## Na (Im-3m), at 2 GPa
PET-OMat-S (machine-learned potential) results
cell volume per atom: 31 A^3/atom
measured: Na (Im-3m) at ambient pressure: volume = 39.49 Å³/atom (293 K, diffraction)

## Ru-Ir-Co compound RuIr4Co3 (P2)
LAK results
density of states N(E) averaged over approximately EF ± 0.2 eV: 0.826 states/eV per atom
degree of spin polarisation around EF: -35.13 %
largest atomic spin magnetic moment: 2.329 μ_B

## mercury iodide HgI (P6_3mc)
rSCAN results
remark: doubtful
density of states N(E) averaged over approximately EF ± 0.2 eV: 0.405 states/eV per atom
mean Fermi velocity ⟨vF⟩: 3.428 10⁵ m/s

## Fe-Co-Mn compound Fe3Co2Mn (P4/mmm)
DFT-PBEsol results
net magnetic moment μ: 2.0 Bohr magnetons per atom